[rVV10] SnZnTi6 [Pm-3, cubic]: V/N = 17.3 Å³/atom
[r2SCAN+D4] K2CsAsO4 [I-42m, tetragonal], at 5 GPa: V/N = 17.9 Å³/atom
[DFT (LDA)] K3Sc3Se2STe3 [Cm]: V/N = 26.3 Å³/atom
[DFT (PBEsol)] CsAuF6 (cesium hexafluoroaurate) [R-3m, rhombohedral], -1% (0001) biaxial strain: V/N = 18.5 Å³/atom
[AM05] Ga5P3As2 [C2]: V/N = 21.1 Å³/atom
[DFT (r2SCAN)] Rb3CsAs4H4 [P1, triclinic]: V/N = 27.2 Å³/atom
[vdW-DF-cx] ZnIn2SiTe4 [I-42m, tetragonal]: V/N = 28.8 Å³/atom
[DFT (LDA)] tetragonal germanium phosphide: V/N = 17.2 Å³/atom [observed: GeP (C2/m): volume = 20.75 Å³/atom (90 K, diffraction)]
[SOGGA] MoPd3Se5 [R3, rhombohedral]: V/N = 17.9 Å³/atom
[optB88-vdW] AlAg4Y [F-43m, cubic]: V/N = 19.7 Å³/atom
[PET-OMat-S (machine-learned potential)] Cu3PdLa2 [Pmm2, orthorhombic]: V/N = 21.4 Å³/atom
[PET-OMat-S (machine-learned potential)] ZnMgO2 [P-4m2, tetragonal], -4.5% (001) biaxial strain: V/N = 11.9 Å³/atom
[PET-OMAD-S (machine-learned potential)] Zr2SeS [Imma, orthorhombic]: V/N = 18.5 Å³/atom
[MS-PBEl] InAgSeTe [I212121, orthorhombic]: V/N = 31.3 Å³/atom
[PET-OMat-S (machine-learned potential)] CuGdO2 [P63/mmc, hexagonal], at 3 GPa: V/N = 15.9 Å³/atom
[r2SCAN+D3(BJ)] MoScMgO4 [Imma, orthorhombic]: V/N = 11.3 Å³/atom
[vdW-DF] PdTiSi [P-6m2, hexagonal]: V/N = 15.5 Å³/atom
[MACE-MPA-0 (machine-learned potential)] Sr2MgO2ClBr [I4mm]: V/N = 20.4 Å³/atom
[hybrid DFT (HSE06)] Zn2Hg2STe3 [Pm, monoclinic], at 2 GPa: V/N = 28.5 Å³/atom
[SevenNet-l3i5 (machine-learned potential)] Al2Hg2MgBa [P-3m1, trigonal]: V/N = 25.8 Å³/atom
[PET-MAD-S 1.6 (machine-learned potential)] Ga2ZnRh2Mg [P-3m1, trigonal]: V/N = 14.3 Å³/atom
[mBEEF] MgHfZnGa [Pmmm], +0.75% biaxial strain in the (010) plane: V/N = 17.3 Å³/atom
[hybrid DFT (HSE06)] TaLiNa2S4 [P-42m, tetragonal]: V/N = 36.4 Å³/atom
[HISS] KYSe2 [R-3m]: V/N = 29.0 Å³/atom